## In2GeSiO7 in Cm, #8
MACE-MPA-0 (machine-learned potential) results
Voigt–Reuss–Hill shear modulus: 51.87 GPa
E_Hill: 137.2 GPa

## inverse perovskite Sr3PbO
MACE-MPA-0 (machine-learned potential) results
Voigt–Reuss–Hill shear modulus: 33.67 GPa
E_Hill: 80.71 GPa
elastic stiffness constant C11: 81.31 GPa
elastic stiffness constant C12: 26.30 GPa
elastic stiffness constant C44: 38.53 GPa
Poisson's ratio (Hill): 0.199

## Al3PAsSb in Imm2, #44, lattice fixed to that of Ga3PAsSb
PBEsol results
Voigt–Reuss–Hill shear modulus: 36.37 GPa
E_Hill: 93.82 GPa
Poisson's ratio (Hill): 0.290
longitudinal wave speed cL in a polycrystal: 5.826 km/s
S-wave velocity of the polycrystalline material: 3.170 km/s

## BAlPSb in P3m1, #156
MACE-MPA-0 (machine-learned potential) results
Voigt–Reuss–Hill shear modulus: 41.04 GPa
E_Hill: 106.3 GPa
elastic stiffness constant C11: 155.1 GPa
elastic stiffness constant C12: 66.84 GPa
elastic stiffness constant C13: 42.52 GPa
elastic stiffness constant C33: 164.1 GPa

## Y2Sc3N5 in C2/m
MACE-MPA-0 (machine-learned potential) results
Voigt–Reuss–Hill shear modulus: 144.7 GPa
E_Hill: 346.1 GPa

## zinc-blende GaAs in F-43m
PET-MAD-S 1.6 (machine-learned potential) results
Voigt–Reuss–Hill shear modulus: 40.76 GPa
E_Hill: 100.5 GPa
elastic stiffness constant C11: 100.5 GPa
elastic stiffness constant C12: 43.85 GPa
elastic stiffness constant C44: 52.00 GPa
Poisson's ratio (Hill): 0.233
experiment: shear modulus 46.6 GPa, Young's modulus 124 GPa, C11 118 GPa (zincblende), C12 53.2 GPa, C44 59.9 GPa (zincblende, single crystal, 77 K), Poisson's ratio 0.25

## ordered Ge0.7Si0.3 in R3m, #160
Tersoff (force field) results
Voigt–Reuss–Hill shear modulus: 56.82 GPa
E_Hill: 138.4 GPa
elastic stiffness constant C11: 165.2 GPa
elastic stiffness constant C12: 44.44 GPa
elastic stiffness constant C13: 36.30 GPa
elastic stiffness constant C33: 172.6 GPa

## Hf3CN2 in C2/m
PET-OMAD-S (machine-learned potential) results
Voigt–Reuss–Hill shear modulus: 167.2 GPa
E_Hill: 410.9 GPa
Poisson's ratio (Hill): 0.229
longitudinal wave speed cL in a polycrystal: 5.897 km/s
S-wave velocity of the polycrystalline material: 3.498 km/s
θD from the mean sound velocity: 508.7 K

## wurtzite boron phosphide
LDA results
Voigt–Reuss–Hill shear modulus: 162.5 GPa
E_Hill: 370.6 GPa
energy relative to the P-6m2 phase: -542.3 meV per atom
Poisson's ratio (Hill): 0.140
empirical Vickers hardness estimate: 24.54 GPa
experiment: BP (F-43m): shear modulus 136 GPa, Young's modulus 324 GPa, Poisson's ratio 0.19, Vickers hardness 29 GPa (polycrystal, load 4 N, Vickers)

## hexagonal diamond silicon in P6_3/mmc, #194
PBEsol results
Voigt–Reuss–Hill shear modulus: 60.13 GPa
E_Hill: 148.6 GPa
elastic stiffness constant C11: 184.9 GPa
elastic stiffness constant C12: 54.22 GPa
elastic stiffness constant C13: 38.90 GPa
experiment: Si (phase not stated): shear modulus 66.5 GPa (isotropic average), Young's modulus 164 GPa (polycrystal, indentation modulus, as-grown fluidized-bed granules, nanoindentation)

## ordered ZnSe0.5Te0.5 in R3m, #160
PBE results
Voigt–Reuss–Hill shear modulus: 21.61 GPa
E_Hill: 56.48 GPa
elastic stiffness constant C11: 81.72 GPa
elastic stiffness constant C12: 36.11 GPa
elastic stiffness constant C13: 27.24 GPa

## Lu2YN3 in Immm, #71
SevenNet-0 (machine-learned potential) results
Voigt–Reuss–Hill shear modulus: 102.9 GPa
E_Hill: 253.4 GPa